Task: estimate the PBE+D3(BJ) result for trigonal ordered Hf0.25Zr0.75Se2 (P-3m1, trigonal).
Answer: density 6.163 g/cm³, nearest-neighbor distance averaged over all atoms 2.675 Å, lattice parameter a 7.469 Å, lattice parameter c 6.045 Å, average bond length from Hf to its 6 closest atoms 2.667 Å and average bond length from Zr to its 6 closest atoms 2.686 Å

Task: estimate the DFT-PBEsol result for a tin substitutional on antimony in tetragonal ordered NaMnAs0.5Sb0.5 (P4mm, tetragonal) (1 of 4 replaced) (remark: not the ground state).
Answer: DOS near EF (about ±0.4 eV) 0.639 states/eV per atom, spin polarization ratio near the Fermi energy -14.92 %, net magnetic moment of the simulation cell (spin only) 16.78 Bohr magnetons and largest local magnetic moment (spin contribution) 2.278 Bohr magnetons

Task: estimate the WC result for orthorhombic NbW (Cmmm, orthorhombic).
Answer: DOS near EF (about ±0.2 eV) 0.601 states/eV per atom and Fermi-surface average of vF 7.667 10⁵ m/s

Q: What does DFT (r2SCAN) give for arsenopyrite FeAsS (remark: doubtful: it includes the strain energy of another functional's geometry)?
A: The E_f is -0.37 eV/atom.

Task: estimate the DFT-PBEsol result for cubic ordered Al0.75Ga0.25As (P-43m, cubic).
Answer: VRH shear modulus G 40.17 GPa, VRH Young's modulus 101.5 GPa, c11 108.1 GPa, c12 53.38 GPa and c44 51.99 GPa

Q: What does DFT-PBE give for the (010) face of monoclinic Hf4CN3 (C2/m, monoclinic) (d_slab = 4.8 Å)?
A: The work function is 3.58 eV.

Task: estimate the DFT (LDA) result for monoclinic BAl3P4 (Cc, monoclinic).
Answer: volume per atom 17.6 A^3/atom

Task: estimate the DFT-PBEsol result for the (11-20) face of rhombohedral BiP (R3m, rhombohedral) (d_slab = 8.1 Å).
Answer: work function 3.99 eV

Task: estimate the DFT (LDA) result for the (11-20) surface of SnSi5 (P3m1) (6.0 Å film, hydrogen-capped).
Answer: E_vac − E_VBM 4.91 eV

Q: What does PBE+D3(BJ) give for an arsenic substitutional on tellurium in hexagonal WTiS2Te2 (P-6m2, hexagonal) (1 of 8 replaced)?
A: The substitution energy E_sub is 0.20 eV.

Q: What does DFT-PBE give for the (110) face of B2 FeCo (Pm-3m, cubic) (d_slab = 12.1 Å)?
A: The DOS near EF (about ±0.2 eV) is 0.608 states/eV per atom, the spin polarization ratio near the Fermi energy is -53.66 % and the largest local magnetic moment (spin contribution) is 2.925 Bohr magnetons.

Q: What does DFT-PBE give for the (11-20) face of trigonal ordered In0.5Ga0.5Sb (P3m1, trigonal) (d_slab = 6.8 Å)?
A: The electron affinity χ is 4.33 eV.

Task: estimate the hybrid DFT (HSE06) result for the (11-20) face of rhombohedral Cs2O (R-3m, rhombohedral) (d_slab = 8.5 Å).
Answer: electron affinity χ 1.22 eV
Experimentally, Cs2O (R-3m) has an electron affinity of 0.6 eV (approximate).

Q: What does DFT-PBEsol give for the (001) face of fcc Ru (d_slab = 3.8 Å)?
A: The nearest-neighbor distance averaged over all atoms is 2.496 Å, the distance between the top and bottom atomic planes of the slab is 1.638 Å and the minimum nearest-neighbour distance is 2.496 Å.

Q: What does DFT-PBEsol give for Ti2V2CN (C2/m)?
A: The minimum nearest-neighbour distance is 1.978 Å.

Q: What does hybrid DFT (HSE06) give for trigonal ordered Cd0.5Hg0.5Se0.5Te0.5 (P3m1, trigonal)?
A: The calculated largest gap near EF is 0.528 eV and the calculated energy separation between the highest filled and lowest empty states is 0.528 eV.

Task: estimate the DFT (LDA) result for a two-dimensional crystal of rhombohedral ordered In0.5Ga0.5Se (R3m, rhombohedral) (N = 4 layers).
Answer: cleavage energy Ecl 0.16 J/m2

Task: estimate the DFT-PBEsol result for the (11-20) surface of HgZnSSe (P3m1) (4.0 Å film).
Answer: calculated minimum vertical band gap 2.009 eV

Q: What does PBE+D3(BJ) give for a neutral Hg vacancy in Hg2SiO4 (Fddd) (28-atom cell)?
A: The net magnetic moment of the simulation cell (spin only) is 1.957 Bohr magnetons and the largest local magnetic moment (spin contribution) is 0.283 Bohr magnetons.

Q: What does DFT (LDA) give for a neutral Sn-on-Ge antisite in GeSiCSn (R3m) (under -2% of biaxial strain in the (0001) plane (on the ordered crystal's own axes), 28-atom cell)?
A: The DOS near EF (about ±0.4 eV) is 0.107 states/eV per atom.

Q: What does r2SCAN+D3(BJ) give for a two-dimensional crystal of rhombohedral ZnIn2S4 (1L)?
A: The nearest-neighbor distance averaged over all atoms is 2.410 Å, the thickness d from the bottommost to the topmost atom is 9.436 Å and the lattice parameter a is 3.871 Å.

Task: estimate the r2SCAN+rVV10 result for monoclinic LaYTaNbO8 (C2, monoclinic) (remark: doubtful: it includes the strain energy of another functional's geometry).
Answer: E_f -3.52 eV/atom

Task: estimate the PET-OMat-S (machine-learned potential) result for hexagonal TaW2N3 (P-62m, hexagonal).
Answer: VRH shear modulus G 161.9 GPa, VRH Young's modulus 421.4 GPa, c11 612.7 GPa, c12 207.2 GPa, c13 241.6 GPa and c33 570.3 GPa

Task: estimate the DFT-PBEsol result for a neutral cadmium-on-indium antisite defect in orthorhombic CdInGaO4 (Imma, orthorhombic) (28 atoms per supercell, pure elements as reference) (remark: doubtful: it includes the strain energy of another functional's geometry).
Answer: E_f 2.69 eV

Q: What does DFT (r2SCAN) give for orthorhombic ordered Ta0.5Nb0.5P (Pmm2, orthorhombic)?
A: The volume per atom is 15.8 A^3/atom.

Task: estimate the DFT (r2SCAN) result for the (001) face of monoclinic FeTi2S4 (C2/m, monoclinic) (d_slab = 15.2 Å) (remark: doubtful: it includes the strain energy of another functional's geometry).
Answer: surface energy γ 1.73 J/m2

Q: What does DFT-PBEsol give for a neutral vacant oxygen site (site 3 of 3) in monoclinic Ta2O5 (C2/m, monoclinic) (simulation box of 28 atoms)?
A: The average outward displacement of the defect's nearest neighbors is 0.065 Å and the largest host-atom relaxation distance is 0.254 Å.

Q: What does optB86b-vdW give for a neutral As-on-In antisite in In2AlPAs2 (Cm) (30-atom cell)?
A: The calculated largest gap near EF is 0.521 eV and the calculated energy separation between the highest filled and lowest empty states is 0.521 eV.

Task: estimate the DFT-PBE result for a nitrogen substitutional on carbon (next to 4 V and 2 Zr) in tetragonal ZrVC2 (P4/mmm, tetragonal) (1 of 16 replaced) (remark: doubtful: it includes the strain energy of another functional's geometry).
Answer: substitution energy E_sub -2.19 eV

Q: What does DFT (r2SCAN) give for the (11-20) surface of SbAs (R3m) (10.1 Å film)?
A: The calculated band gap Eg is 0.25 eV.
In experiments on bulk SbAs (R3m), the band gap is 0 eV (metallic, no gap).

Q: What does HSEsol give for orthorhombic ordered Sn0.5Ge0.5O2 (Cmmm, orthorhombic)?
A: The calculated largest gap near EF is 2.341 eV and the calculated energy separation between the highest filled and lowest empty states is 2.341 eV.

Q: What does DFT (LDA) give for orthorhombic ordered Mg0.5Zn0.5O (Pmn2_1, orthorhombic)?
A: The calculated band gap Eg is 1.74 eV.
Measurements on Mg0.5Zn0.5O (alloy) find a band gap of 4.5 eV (film, metastable solid solution).